{"compound": "(001)-oriented GaOF surface", "space_group": "Pmmn, #59", "method": "band alignment in G0W0 (on r²SCAN's bands)", "ionisation energy by G0W0 [eV]": 10.05, "electron affinity by G0W0 at the most stable face [eV]": 3.86}
{"compound": "Sr9Lu2Bi2Se9", "space_group": "C2/m, #12", "method": "DFT-r2SCAN", "shear modulus [GPa]": 31, "Young's modulus [GPa]": 76}
{"compound": "K2Sc6Se6S3", "space_group": "P63/mcm", "method": "DFT-r2SCAN", "density [g/cm³]": 3.71, "energy above competing phases [meV/atom]": 29, "cohesive energy [eV/atom]": 4.91, "states at Fermi level [per eV per atom]": 0.29}
{"compound": "Sr2BiI", "space_group": "R-3m, #166", "method": "DFT-HSE06", "calculated least direct gap [eV]": 1.58, "calculated band gap with spin-orbit coupling [eV]": 1.03}
{"compound": "(102)-oriented PbF3 surface", "space_group": "P4_2/mcm, #132", "method": "HSE06, as a correction to r²SCAN+rVV10", "ionisation energy by HSE06 [eV]": 9.07, "electron affinity by HSE06 at the most stable face [eV]": 5.58}
{"compound": "(31-1)-oriented Ga16Al15Si2As31 surface", "space_group": "Cm, #8", "method": "DFT-r2SCAN", "surface energy [J/m²]": 0.80}
{"compound": "KHf2V3O12", "space_group": "R-3c, #167", "method": "DFT-r2SCAN", "energy of formation [eV per atom]": -2.99}
{"compound": "CaMn2Si4O12", "space_group": "P-1, #2", "method": "r²SCAN+U+rVV10", "volume [Å³ per atom]": 12.1}
{"compound": "(101)-oriented ScCoP surface", "space_group": "Pnma, #62", "method": "DFT-r2SCAN", "adsorption energy of H2O by r2SCAN [eV]": -1.01, "adsorption energy of NH3 by r2SCAN [eV]": -1.05, "adsorption energy of H2O less that of NH3 by r2SCAN [eV]": 0.040}
{"compound": "reedmergnerite (NaSi3BO8)", "method": "r²SCAN+rVV10", "bulk modulus [GPa]": 79, "expt.": "bulk modulus = 69.8 GPa (triclinic feldspar, B ordered in T1o, single crystal, 300 K, high-pressure single-crystal X-ray diffraction)"}
{"compound": "Al2SbAs", "space_group": "Pmm2", "system": "interstitial H", "method": "the study of a defect (r²SCAN+rVV10, against HSE06's band edges)", "defect's formation energy in mid-gap, under the growth that favours it [eV]": 1.21}
{"compound": "rhombohedral LaCuO3", "method": "DFT-r2SCAN", "density [g/cm³]": 7.24, "cohesive energy [eV/atom]": 5.54}
{"compound": "Be2Ge2AsP3", "space_group": "C2", "method": "DFT-HSE06", "calculated least direct gap [eV]": 1.81}
{"compound": "(112)-oriented Li7AgGa8Te16 surface", "space_group": "P-4, #81", "method": "DFT-r2SCAN", "surface energy [J/m²]": 0.36}
{"compound": "Mg11ZnP4N4", "space_group": "P1, #1", "method": "r²SCAN, without spin-orbit coupling, over all directions", "mean electron mass [electron masses]": 0.31}
{"compound": "Sr10As2Se7", "space_group": "P-1, #2", "method": "DFT-r2SCAN", "density [g/cm³]": 4.32, "energy above competing phases [meV/atom]": 22, "cohesive energy [eV/atom]": 4.27}
{"compound": "NaLi6MgV8B18F2", "space_group": "P3m1, #156", "method": "DFT-r2SCAN", "volume [Å³ per atom]": 9.8}
{"compound": "zirconium pyroarsenate (ZrAs2O7)", "space_group": "P-1, #2", "system": "He in an interstitial position", "method": "DFT-r2SCAN", "change of the cell's net moment with one He atom added [μB]": 0.00}
{"compound": "TaS", "space_group": "P4/nmm", "method": "r²SCAN+rVV10", "density [g/cm³]": 11.44, "energy above competing phases [meV/atom]": 310, "cohesive energy [eV/atom]": 6.46, "states at Fermi level [per eV per atom]": 0.59, "expt.": "TaS (phase not stated): density = 9.2 g/cm³"}
{"compound": "RbSc4TaB8O2", "space_group": "R-3m", "method": "r²SCAN+rVV10", "net moment [μB per atom]": 0.00}
{"compound": "(11-22)-oriented Hf2W3Al surface", "space_group": "P6_3/mmc, #194", "method": "DFT-r2SCAN", "work function [eV]": 3.97}
{"compound": "CaTiTeO6", "space_group": "P2_1, #4", "method": "DFT-r2SCAN", "net moment [μB per atom]": 0.00}
{"compound": "LaAl2N3", "space_group": "Cmc2_1, #36", "method": "DFT-HSE06", "energy of formation [eV per atom]": -1.43}
{"compound": "CsK3", "space_group": "P63/mmc", "system": "(0001) surface", "method": "DFT-r2SCAN", "surface energy [J/m²]": 0.10}